Calculated properties

We ran r2SCAN on intermetallic Rh4Ir2Pt3 (C2/m) and found that its unscreened Drude ħω_p is 6.95 eV, its smallest eigenvalue of the unscreened plasma frequency tensor is 6.46 eV, its plasmonic figure of merit −ε′/ε″ at 633 nm is 1.0, its solar absorptivity of the opaque material is 18 %, its visible light transmittance of a 10 nm film is 11 % and its hyperbolic bandwidth is 0.00 eV.

We ran r2SCAN on intermetallic Ti2Nb3Zn3 (Pmmm) and found that its magnetization M is 0.0 Bohr magnetons per atom.

When Sc3SeBr7 (P3m1) is calculated with r2SCAN + SOC, the spin splitting of the valence band is 30 meV, the k-linear spin-splitting coefficient of the valence band is 0.28 eV Å and the CB spin splitting is 0.00 meV.

When intermetallic MoCo5 (P-62m) is calculated with r2SCAN, the perceptual lightness L* is 83, the colour parameter a* is 0.00, the colour coordinate b* is -1 and the C*ab is 1.

When intermetallic Nb5Co (Cmmm) is calculated with r2SCAN, the closest Nb–Co contact distance is 2.72 Å and the smallest niobium–niobium separation d_min is 2.76 Å.

We ran r2SCAN on intermetallic PdGa2 (Cmce) and found that its ΔEf is -0.4 eV/atom.

When BaPb (Cmcm) is calculated with r2SCAN, the perceptual lightness L* is 74, the colour parameter a* is -2, the colour coordinate b* is -5 and the C*ab is 6.

When C4H6O6 (P-1) is calculated with r2SCAN+rVV10, the cell volume per atom is 8 Å3/atom. In experiments on it, the volume is 8.67 Å³/atom (293 K, diffraction).

We ran r2SCAN on Ru2LaPN (Cmcm) and found that its number of electrons in occupied 3p states per P atom is 3.4, its occupied P 3p band center relative to the Fermi level is -5.14 eV, its number of electrons in occupied 2p states per N atom is 3.8 and its occupied N 2p band center relative to the Fermi level is -5.15 eV.

When intermetallic BaMgPd2Ga2 (P-3m1) is calculated with r2SCAN, the interband contribution to ε2 at 3 eV is 4.7 and the interband contribution to ε2 at 5 eV is 5.7.

When Ba6Te3Se2S (C2/m) is calculated with r2SCAN+rVV10 shifted to the HSE06 gap, the calculated absorption onset energy minus bandgap is 0.34 eV, the optical absorption edge at 10 μm⁻¹ (direct transitions only) is 2.98 eV, the direct-transition absorption coefficient α(589 nm) is 0.00 per μm and the theoretical maximum power conversion efficiency of a 0.5 μm thick solar cell from direct absorption is 7.6 %.

When Tl2Mn2VSe4 (thallium manganese vanadium selenide) (C2/m) is calculated with r2SCAN, the average electron effective mass is 0.84 m_e.

We ran r2SCAN on Sr2Pd6GaSi (C2/m) and found that its resistivity × MFP, worst axis is 29.0 ×10⁻¹⁶ Ω m².

We ran r2SCAN on intermetallic Sr2RhZn3Ga4 (P-4m2) and found that its interband contribution to ε2 at 3 eV is 11 and its interband contribution to ε2 at 5 eV is 5.8.

We ran r2SCAN on intermetallic Sr3MgAl (Cmcm) and found that its Sr 4d partial density of states at the Fermi level per eV per Sr atom is 0.62 and its Al 3p partial density of states at the Fermi level per eV per Al atom is 0.94.

When intermetallic V3Fe8Al (P3m1) is calculated with r2SCAN, the magnetic moment on the aluminum atom is -0.09 μ_B.

When ordered Ba0.5Ca1.5Ga (Cmmm) is calculated with r2SCAN, the magnetization M is 0.0 Bohr magnetons per atom.

When Na2LiGdI6 (sodium lithium gadolinium iodide) (C2) is calculated with r2SCAN+rVV10, the Bader partial charge averaged over Na sites is 0.86 e, the Bader partial charge averaged over Li sites is 0.91 e, the Bader partial charge averaged over Gd sites is 1.89 e and the Bader partial charge averaged over I sites is -0.76 e.

When intermetallic Sr2AgZn3 (Cm) is calculated with r2SCAN, the Re(ε) at 633 nm is -8.4 and the imaginary relative permittivity (2nk) at 633 nm is 17.

We ran HSE06 on ordered Cs2.5Na0.5As (P63/mmc) and found that its calculated band-gap energy is 0.5 eV.

When PdCu5Si2 (palladium copper silicide) (Immm) is calculated with r2SCAN, the spectral reflectance R(λ) at 450 nm is 48 %, the spectral reflectance R(λ) at 550 nm is 52 %, the spectral reflectance R(λ) at 633 nm is 63 % and the spectral reflectance R(λ) at 650 nm is 64 %.

When CuCr3P4O16 (Pm) is calculated with r2SCAN+U, the principal component of the electric field gradient at the copper site is 20.2 ×10²¹ V/m², the asymmetry parameter of the electric field gradient at Cu is 0.25, the magnitude of CQ(Cu) is 108 MHz and the highest nuclear quadrupole resonance frequency of copper is 54.3 MHz.

We ran r2SCAN on intermetallic LaMgRh2 (P4/mmm) and found that its average interband dielectric loss factor ε″ over the 800–2500 nm band is 16.

When Tl2YUS4 (thallium yttrium uranium sulfide) (P2/m) is calculated with r2SCAN+rVV10 shifted to the HSE06 gap, the refractive index extrapolated to infinite wavelength is 3.07, the high-frequency dielectric constant ε∞ is 9.41, the refractive index at a wavelength of 589 nm is 2.14, the long-wavelength birefringence is 0.737, the optical anisotropy Δn (589 nm) is 0.915 and the optical absorption edge at 1 μm⁻¹ (direct transitions only) is 0.99 eV.

We ran r2SCAN on CuLi2SbS4 (I-42m) and found that its n-type DOS effective mass is 0.83 m_e, its effective DOS Nc (T = 300 K) is 1.9e+19 cm^-3, its gap to the next-higher conduction band is 1.15 eV, its hole effective mass mh* is 1.5 m_e, its valence-band density-of-states effective mass is 3.2 m_e and its valence-band effective DOS at room temperature is 1.4e+20 cm^-3.

When KNaHgI4 (P21/m) is calculated with r2SCAN+rVV10, the cell volume per atom is 39 Å3/atom.

We ran r2SCAN on intermetallic ZrNiGa2 (Cmcm) and found that its D(EF) is 0.48 per eV per atom.

When La6TeSe3S2 (C2/m) is calculated with r2SCAN+rVV10, the perceptual lightness L* is 55, the colour parameter a* is 12, the colour coordinate b* is 14 and the C*ab is 18.

We ran r2SCAN on Mg8Pt6Sb (R-3) and found that its D(EF) is 0.41 per eV per atom.

We ran r2SCAN on ErMoC2 (erbium molybdenum carbide) (Pnma) and found that its 44 component of the elastic stiffness tensor in Voigt notation is 124 GPa, its 55 component of the elastic stiffness tensor in Voigt notation is 138 GPa and its 66 component of the elastic stiffness tensor in Voigt notation is 124 GPa.

We ran r2SCAN on Ni3FeTe4 (nickel iron telluride) (P-43m) and found that its magnetization M is 0.0 Bohr magnetons per atom.

When Rb2ScI6O18 (R-3) is calculated with r2SCAN, the plasma frequency is 0.65 eV, the square root of the mean-square Fermi velocity is 0.83 ×10⁵ m/s, the resistivity–mean free path product (ρλ) is 101 ×10⁻¹⁶ Ω m², the minimum plasma frequency is 0.58 eV, the maximum plasma energy ħω_p is 0.68 eV and the best-axis ρλ is 93.7 ×10⁻¹⁶ Ω m².